* InSeCl (Cm): HSE06+D3 computed band gap 2.74 eV
* YZnAsO (P4/nmm): HSE computed band gap 1.80 eV; vs lab value: band gap 1.9 eV (optical)
* LiAgTe (F4̄3m): an optimally tuned hybrid with spin-orbit coupling computed band gap 1.76 eV
* LiCuI2 (I-42d): GGA-PBEsol computed band gap 2.27 eV